cubic perovskite PbZrO3, relaxed from Pm-3m; DFT-PBE; volume 14.6 Å³ per atom [experimental value: PbZrO3 (Pbam): volume 14.27 Å³/atom (100 K, diffraction)]
Rb4PCl (P-6m2), at 0.5 GPa; PW91; volume 36.0 Å³ per atom
InLi3O2 (Cmme); DFT (LDA) (remark: doubtful: it relaxed to a cell whose proportions differ from the given one's by over 8%); volume 13.4 Å³ per atom
Pb3CdTe4 (Imma, orthorhombic), (100) biaxial strain, ε = -1.6%; PET-OMAD-S (machine-learned potential); volume 30.9 Å³ per atom
gamma-CuBr (F-43m); optB86b-vdW; volume 22.7 Å³ per atom [experimental value: volume 23.09 Å³/atom (diffraction)]
ordered Mg0.625Cd0.375S (P222, orthorhombic); PET-OMAD-S (machine-learned potential); volume 23.3 Å³ per atom
Sn2SiGe3 (Cm, monoclinic); DFT-PBEsol; volume 26.0 Å³ per atom
VFe2Al (Fm-3m), -4.5% uniaxial strain along [001]; PET-OMat-S (machine-learned potential); volume 11.3 Å³ per atom